First-principles data

crystal & space group & system & theory & remark & highest zone-center phonon frequency [cm⁻¹] & measured \\
\hline
intermetallic Ta2NbWAl12 & Pmmm & - & PET-MAD-S 1.6 (machine-learned potential) & without LO-TO splitting & 374 & - \\
CaLaAl2O6 (calcium lanthanum aluminum oxide) & Fm-3m & - & MACE-MPA-0 (machine-learned potential) & without LO-TO splitting & 733 & - \\
InAlAsSb & Pmm2 & - & vdW-DF-cx & without LO-TO splitting & 327 & - \\
B20 CoSi & P213 & -0.5% biaxial strain in the (001) plane & GFN1-xTB (tight binding) & without LO-TO splitting & 420 & unstrained CoSi (B20 cubic, P213): highest zone-centre phonon = 423.4 cm⁻¹ (single crystal, 40 K, inelastic neutron scattering) \\
ZnSnCl6 (zinc tin chloride) & - & nanosheet, on the lattice of ZnGeCl6 & CHGNet 0.3.0 (machine-learned potential) & without LO-TO splitting & 277 & - \\
LiAlO2 (lithium aluminum oxide) & Cmmm & - & GGA-PBE & without LO-TO splitting & 733 & - \\
Sn3TeSSe4 & Cm & - & PET-OMat-S (machine-learned potential) & doubtful: it relaxed to a cell whose proportions differ from the given one's by over 8%; without LO-TO splitting & 268 & - \\
intermetallic LaAg2 & P6/mmm & - & GGA-PBEsol & without LO-TO splitting & 152 & - \\
GaAlP2 & P-4m2 & - & DFT-LDA & without LO-TO splitting & 440 & - \\
FeCoNi2B2 (iron cobalt nickel boride) & Fmm2 & - & MACE-MPA-0 (machine-learned potential) & without LO-TO splitting & 510 & - \\
WMoSe2Te2 & P-6m2 & +2.25% uniaxial strain along [1-100] & optB88-vdW & without LO-TO splitting & 278 & - \\
hexagonal close-packed Zn & - & +2% uniaxial strain along [0001], other dimensions held & PET-OMat-S (machine-learned potential) & without LO-TO splitting & 153 & unstrained Zn (hcp, P63/mmc): highest zone-centre phonon = 4.57 THz (80 K, Γ3+ mode) \\
FeGe2 (iron germanide) & P4/mmm & - & MACE-MPA-0 (machine-learned potential) & without LO-TO splitting & 228 & - \\
PtS2 (platinum sulfide) & P-3m1 & - & DFT-LDA & without LO-TO splitting & 338 & PtS2 (P-3m1): highest zone-centre phonon = 343 cm⁻¹ (film, Raman) \\
VO2 (vanadium oxide) & I41/amd & - & MACE-MPA-0 (machine-learned potential) & without LO-TO splitting & 416 & VO2 (low-temperature phase, P21/c): highest zone-centre phonon = 710 cm⁻¹ (infrared-active, E perpendicular to a_m, infrared spectroscopy) \\
half-Heusler LuNiBi & F-43m & -1.5% biaxial strain in the (001) plane & r²SCAN & without LO-TO splitting & 187 & - \\
Sn3Si2 (tin silicide) & Cm & - & SevenNet-0 (machine-learned potential) & without LO-TO splitting & 419 & - \\
Pd4GeSi & P-6m2 & - & SevenNet-0 (machine-learned potential) & without LO-TO splitting & 240 & - \\
Ge7Si & P3m1 & - & DFT-LDA & without LO-TO splitting & 399 & - \\
Si5C4Ge & I-4 & +1% biaxial strain in the (001) plane, other dimensions held & GGA-PBE & without LO-TO splitting & 728 & - \\
HfZrTi2O8 (hafnium zirconium titanium oxide) & Cm & - & GGA-PBEsol & without LO-TO splitting & 849 & - \\
Cd5S2Se2Te & I-4m2 & -4.5% uniaxial strain along [001], other dimensions held & PET-OMat-S (machine-learned potential) & without LO-TO splitting & 267 & - \\
intermetallic NbWMo2 & Fm-3m & - & GGA-PBE & without LO-TO splitting & 243 & - \\
GePt3S4 & Pmmm & - & PET-OMAD-S (machine-learned potential) & without LO-TO splitting & 448 & - \\